formula; symmetry; system; method; result; experiment
antimony trifluoride; Pnma, orthorhombic; -; HSE06+D3; "calculated least direct gap 5.80 eV; density 4.68 g/cm³; energy above competing phases -77 meV/atom"; SbF3 (Ama2): density 4.38 g/cm³ (288 to 298 K)
NaCl-type rhodium monohydride; -; spin polarization neglected; r2SCAN; calculated band gap 0.00 eV; -
MgRh2O4; Pnma, orthorhombic; spin polarization neglected; r2SCAN; volume 10.7 Å³ per atom; MgRh2O4 (Fd-3m): volume 11.08 Å³/atom (diffraction)
NbSe2Br2; C2/m; -; HSE06; calculated band gap 1.52 eV; -
SrI2; Pnma; -; HSE06; calculated band gap 4.86 eV; -
Mg3Pt; I4/mcm, tetragonal; -; r2SCAN; calculated band gap 0.00 eV; -
K2LiYF6; Fm-3m, cubic; -; HSE06; net magnetic moment 0.00 μB per atom; -
Cs2InBiH2; Imm2, orthorhombic; -; r2SCAN+rVV10; "calculated Kane energy of the transition across the least direct gap 0.25 eV; calculated height of the onset of absorption above the band gap 0.12 eV"; -
Th2GeN2Se2; R-3m, rhombohedral; -; r2SCAN+rVV10; net magnetic moment 0.00 μB per atom; -
WMo2Te2O15; Cc, monoclinic; spin polarization neglected; r2SCAN; formation energy -1.61 eV per atom; -
Rb2Zr2O5; C2/m; -; r2SCAN; volume 19.4 Å³ per atom; -
Rb3HfBiS2; Imm2; -; r2SCAN with spin-orbit coupling; "spin splitting at the conduction edge in r2SCAN 223 meV; share of the valence edge's spins on one axis in r2SCAN 100 %; spin splitting at the valence edge in r2SCAN 4 meV; Rashba coefficient of the valence edge in r2SCAN 0.16 eV Å; valley splitting of the valence edge in r2SCAN 0.000 meV"; -
Rb2NaScCl6; Fm-3m, cubic; -; HSE06; calculated least direct gap 5.54 eV; -
hafnium phosphide; P-6m2, hexagonal; -; r2SCAN; net magnetic moment 0.38 μB per atom; -
RbSb(BF4)F3; P213; gap: HSE06, wavelength: 193, thickness: 500; r2SCAN with independent particles and HSE06's gap; "spread of the onset of absorption between polarisations 0.00 eV; absorption coefficient at 193 nm 0.00 per μm; electronic permittivity by independent particles 2.13; Abbe number 58.2"; -
antiperovskite Sc3AlC; Pm-3m, cubic; -; r2SCAN; volume 18.3 Å³ per atom; -
sodium magnesium phosphate; P21, monoclinic; -; r2SCAN+rVV10; "lowest optical vibration at Γ 36 cm⁻¹; highest vibration at Γ, with the longitudinal shift 1159 cm⁻¹"; -
BaPb2Bi2Sb2; R-3m, rhombohedral; -; r2SCAN+rVV10; "density 7.97 g/cm³; energy above competing phases 3 meV/atom; cohesive energy 3.15 eV/atom; states at Fermi level 0.03 per eV per atom"; -
GaF3; R-3c; -; r2SCAN; calculated least direct gap 6.24 eV; band gap 9.8 eV
Li2Sr3Ge3; Cmcm; -; r2SCAN+rVV10; "density 4.10 g/cm³; energy above competing phases 43 meV/atom; cohesive energy 3.23 eV/atom; states at Fermi level 0.41 per eV per atom"; -
Mo4Ni3Al5B4; Pmmm, orthorhombic; -; a learned potential, quasi-harmonic to first order, on a structure that the potential relaxed and DFT didn't; "mean linear thermal expansion from 300 to 1000 K by a learned potential 10.0 10⁻⁶/K; thermal pressure coefficient at 300 K by a learned potential 5.36 MPa/K; thermal expansion along a at 300 K by a learned potential 7.9 10⁻⁶/K; thermal expansion along b at 300 K by a learned potential 9.0 10⁻⁶/K; thermal expansion along c at 300 K by a learned potential 9.7 10⁻⁶/K"; -
Ac2O2Te; Amm2; -; r2SCAN+rVV10; "density 7.79 g/cm³; energy above competing phases 73 meV/atom; cohesive energy 6.43 eV/atom"; -
CsAgZnTe2; P21/c, monoclinic; -; r2SCAN+rVV10; "density 6.06 g/cm³; energy above competing phases 27 meV/atom; cohesive energy 2.81 eV/atom"; -
PbSn2Cl6; P212121, orthorhombic; -; r2SCAN+rVV10; formation energy -1.30 eV per atom; -